DFT results

ordered Al0.5In0.5GaO3 (P-3m1) by GW (G0W0@PBE) → calculated E_gap 3.82 eV
MoCrS2Se2 (P3m1), (0001)-plane biaxial strain: +2.4% by SCAN → calculated E_gap 0.00 eV
MgCd3Se2Te2 (P3m1) by DFT (PBEsol) → calculated E_gap 0.35 eV
Cd2SnSe2Te (P3m1), at 6 GPa by LDA (VWN) → calculated E_gap 0.00 eV
Ag9InSnBi (P3m1), (0001)-plane biaxial strain: +2% by DFT (PBE) → calculated E_gap 0.00 eV
TaTi4C5 (I4/mmm), (100)-plane biaxial strain: +1.6% by r2SCAN meta-GGA → calculated E_gap 0.00 eV
RbFeBr4 (P4/mmm) by HSE06 hybrid DFT → calculated E_gap 1.72 eV
B20 RuGe (P213) by DFT (PBE) (remark: doubtful: the gap is so narrow that the bands may be crossed or inverted) → calculated E_gap 0.13 eV; vs observed: band gap = 0.15 eV (B20 cubic, ceramic, electrical resistivity)
HgGa2S4 (mercury gallium sulfide) (Ama2), (001)-plane biaxial strain: -1.2% by DFT (PBEsol) → calculated E_gap 0.58 eV; vs observed: unstrained HgGa2S4 (I-4): band gap = 2.84 eV (300 K, same data interpreted as direct gap, unpolarized, optical measurements)
Cs2Ag2TiSe4 (P42/mcm), on the lattice of Cs2Ag2TiS4 by HSE06 hybrid DFT → calculated E_gap 1.86 eV
ordered Ge0.5Sn0.5O (P4mm) by rev-vdW-DF2 → calculated E_gap 0.77 eV
Mg3Pb5S7Se (R3m), under biaxial strain of +1.6% in the (0001) plane, other dimensions fixed by PBE0 → calculated E_gap 1.28 eV
Na2TiCl6 (sodium hexachlorotitanate(IV)) (Fm-3m) by HSE06 hybrid DFT → calculated E_gap 3.35 eV
ordered Mg0.8Zn0.2O (Immm), in the unit cell of Mg4CdO5 by DFT (PBE) → calculated E_gap 3.04 eV
fluorite cadmium(II) fluoride by DFT (PBEsol) → calculated E_gap 2.88 eV; vs observed: band gap = 8.0 eV (approximate value)
ordered Sr0.5Ba0.5F2 (P4/mmm) by DFT-LDA → calculated E_gap 6.25 eV
NiPd (P63/mmc) by DFT (PBEsol) → calculated E_gap 0.00 eV
BaCd2CTe (P3m1) by DFT (PBE) (remark: doubtful: the gap is so narrow that the bands may be crossed or inverted) → calculated E_gap 0.05 eV
Hf4CN3 (Cmmm), under biaxial strain of +3% in the (100) plane, other dimensions fixed by DFT (PBEsol) → calculated E_gap 0.00 eV
tetragonal hafnium dioxide, uniaxial strain ε = -1% along [001] by GW (G0W0@PBE) → calculated E_gap 6.08 eV; vs observed: unstrained HfO2 (phase not stated): band gap = 5.8 eV (approximate value)
fluorite-type cobalt disilicide (Fm-3m), (001)-plane biaxial strain: +1.5% by LDA (VWN) → calculated E_gap 0.00 eV
Ti2Ru4RhAl3 (P4mm) by LAK → calculated E_gap 0.00 eV
TiO2 (titania) (P3221), (0001)-plane biaxial strain: +0.8% by GFN1-xTB (tight binding) → calculated E_gap 3.13 eV; vs observed: unstrained TiO2 (anatase, I41/amd): band gap = 3.25 eV
Sn5SSeTe3 (I4mm), +3% biaxial strain in the (110) plane by DFT (PBE) → calculated E_gap 0.18 eV